ordered ScIn0.5Ga0.5O3 (#146) (-0.75% strain applied along the [11-20] axis) was studied in DFT-PBE, where its cell parameter a equals 5.332 Å, its cell parameter along the c axis equals 14.41 Å, its density equals 5.229 g cm⁻³, its average distance from each atom to its closest neighbor equals 2.033 Å, its minimum first-shell distance around In equals 2.144 Å and its longest In bond length in the first coordination shell equals 2.302 Å. Within PBE+U, Ba2MnO3F (P4/nmm) is found to have a cell parameter a of 3.981 Å and a cell parameter along the c axis of 14.33 Å. Within DFT-r2SCAN, Na3Sb (Pmm2) is found to have a cell parameter a of 3.448 Å, a cell parameter along the b axis of 5.411 Å, a cell parameter along the c axis of 6.063 Å, a density of 2.800 g cm⁻³, an average distance from each atom to its closest neighbor of 3.254 Å and a minimum first-shell distance around Na of 3.209 Å. Experimentally, Na3Sb (P63/mmc) has a density of 2.69 g/cm³ (X-ray density). Within DFT-PBE, Ba3CaP2O (#123) is found to have a cell parameter a of 4.534 Å, a cell parameter along the c axis of 11.71 Å, a density of 3.656 g cm⁻³ and an average distance from each atom to its closest neighbor of 2.725 Å. PbSi4C7 (#174) (-1.5% strain applied along the [1-100] axis) was studied in PBE+D3(BJ), where its cell parameter a equals 5.290 Å, its cell parameter along the c axis equals 6.552 Å, its density equals 4.179 g cm⁻³, its average distance from each atom to its closest neighbor equals 1.689 Å, its minimum first-shell distance around C equals 1.429 Å and its longest C bond length in the first coordination shell equals 1.794 Å. high quartz (SiO2) was studied in DFT-PBEsol, where its cell parameter a equals 5.107 Å, its cell parameter along the c axis equals 5.588 Å, its density equals 2.372 g cm⁻³, its average distance from each atom to its closest neighbor equals 1.625 Å, its minimum first-shell distance around Si equals 1.625 Å and its longest Si bond length in the first coordination shell equals 1.625 Å. As measured, it has a = 5.01, c = 5.47 Å (β-quartz, high-temperature phase) and a density of 2.533 g/cm³ (β-quartz). Au2AlSn (#187) was studied in DFT-PBEsol, where its cell parameter a equals 4.087 Å, its cell parameter along the c axis equals 5.630 Å, its density equals 11.00 g cm⁻³ and its average distance from each atom to its closest neighbor equals 2.721 Å. α-GaN (under 3 GPa pressure) was studied in DFT-PBE, where its cell parameter a equals 3.200 Å, its cell parameter along the c axis equals 5.214 Å, its density equals 6.012 g cm⁻³, its average distance from each atom to its closest neighbor equals 1.956 Å and its mean bond length between the Ga site and its 4 nearest neighbours equals 1.958 Å. Measurements on GaN (wurtzite, P63mc) at ambient pressure find a = 3.19, c = 5.189 Å (298 K) and a density of 6.09 g/cm³ (300 K). CuGaSSe (#9) ((100) biaxial strain, ε = -1.2%) was studied in DFT-PBE, where its cell parameter a equals 7.847 Å, its cell parameter along the b axis equals 7.743 Å, its cell parameter along the c axis equals 6.642 Å, its density equals 4.894 g cm⁻³, its average distance from each atom to its closest neighbor equals 2.340 Å and its minimum first-shell distance around Se equals 2.439 Å. AgNO3 (#161) (-1% strain applied along the [0001] axis) was studied in DFT-PBEsol, where its cell parameter a equals 5.109 Å, its cell parameter along the c axis equals 16.79 Å, its density equals 4.460 g cm⁻³, its average distance from each atom to its closest neighbor equals 1.491 Å, its minimum first-shell distance around N equals 1.263 Å and its longest N bond length in the first coordination shell equals 1.263 Å. When unstrained AgNO3 (R3c) is measured, a = 5.16, c = 16.58 Å (diffraction structure determination). When unstrained AgNO3 (orthorhombic, Pbca) is measured, the density is 4.35 g/cm³. Within PBE+D3(BJ), Bi2STe2 (#160) is found to have a cell parameter a of 4.264 Å, a cell parameter along the c axis of 28.97 Å, a density of 7.701 g cm⁻³, an average distance from each atom to its closest neighbor of 2.969 Å, a minimum first-shell distance around Te of 3.031 Å and a longest Te bond length in the first coordination shell of 3.276 Å. Experiment gives Bi2STe2 (tetradymite, R-3m) a density of 7.3 g/cm³ (natural mineral). GeSiO4 (C2) (at 4 GPa) was studied in DFT-PBEsol, where its cell parameter a equals 4.651 Å, its cell parameter along the b axis equals 8.735 Å, its cell parameter along the c axis equals 8.019 Å, its density equals 3.359 g cm⁻³ and its average distance from each atom to its closest neighbor equals 1.644 Å.